Computed values

matlockite-type CaFI [P4/nmm] | PET-MAD-S 1.6 (machine-learned potential) | compression modulus: 34 GPa
Sc5InN6 [C2/m] | PET-MAD-S 1.6 (machine-learned potential) | compression modulus: 188 GPa
Y3GaN4 [Cmmm], in the unit cell of Y3InN4 | GGA-PBEsol | compression modulus: 136 GPa
tungsten (W) | GGA-PBE | compression modulus: 310 GPa [measured: bulk modulus = 300 GPa (single crystal, from single-crystal elastic constants)]
LiRhIn2 [Fm-3m] | LDA | compression modulus: 113 GPa
ZrSn3Te8 [R-3m] | GGA-PBEsol | compression modulus: 30 GPa
La2Ir2I [P63/mmc] | GGA-PBE | compression modulus: 61 GPa
TiNbRu4Al2 [Pmm2] | PET-OMat-S (machine-learned potential) | compression modulus: 184 GPa
WMoS2Se2 [P-6m2] | PBE+D3(BJ) | compression modulus: 61 GPa
Re3Bi2S3 [P-62m] | PET-OMAD-S (machine-learned potential) | compression modulus: 108 GPa
Sr2Ni5Cd5 [P-6m2] | SevenNet-l3i5 (machine-learned potential) | compression modulus: 62 GPa
GaAl5N3P3 [Cm] | MACE-MPA-0 (machine-learned potential) | compression modulus: 109 GPa
potassium cadmium trichloride (KCdCl3) [Pm-3m] | PBEsol+D3 | compression modulus: 42 GPa
Sn2GeSiO8 [Cmm2] | MACE-MPA-0 (machine-learned potential) | compression modulus: 200 GPa
Al2PAs [Pmn2_1] | GFN1-xTB (tight binding) | compression modulus: 69 GPa
wurtzite BeSe [P63mc] | PET-MAD-S 1.6 (machine-learned potential) | compression modulus: 77 GPa [measured: BeSe (F-43m): bulk modulus = 92.2 GPa]
ZnHgSeTe [R3m] | SevenNet-0 (machine-learned potential) | compression modulus: 42 GPa
Ti2TaNbN4 [R3m] | PET-OMAD-S (machine-learned potential) | compression modulus: 284 GPa
niobium iron antimonide (NbFeSb) [F-43m] | BLYP | compression modulus: 146 GPa
W5MoN6 [P-6m2] | PET-OMat-S (machine-learned potential) | compression modulus: 362 GPa
Al3P2Sb [Imm2], on the lattice of Ga3P2Sb | MACE-MPA-0 (machine-learned potential) | compression modulus: 77 GPa
Fe9PtNi2 [P4/mmm] | EAM (force field) (remark: doubtful: it relaxed to a cell whose proportions differ from the given one's by over 8%) | compression modulus: 177 GPa
Cu3Au-type Ag3Au | GGA-PBEsol | compression modulus: 132 GPa
SnH2 [Fm-3m] | PET-MAD-S 1.6 (machine-learned potential) | compression modulus: 52 GPa
VNCl [Cmmm] | PET-OMat-S (machine-learned potential) | compression modulus: 119 GPa
yttrium trihydride (YH3) [Pm-3m] | PET-OMat-S (machine-learned potential) | compression modulus: 37 GPa [measured: YH3 (hcp): bulk modulus = 71.9 GPa (pressure derivative 5.0, X-ray compression)]
Fe9PtPd2 [Cmmm] | EAM (force field) | compression modulus: 145 GPa
In2AlAs3 [P3m1] | r²SCAN | compression modulus: 64 GPa
Na2Hf3Cl8 [R-3m] | SevenNet-0 (machine-learned potential) | compression modulus: 40 GPa
Ga3NAs2 [I-4m2], in the unit cell of Al3NAs2 | GGA-PBEsol | compression modulus: 105 GPa
ZrTiN2 [P4/mmm] | GGA-PBE | compression modulus: 256 GPa
auricupride (AuCu3) | GGA-PBEsol | compression modulus: 170 GPa [measured: bulk modulus = 152 GPa]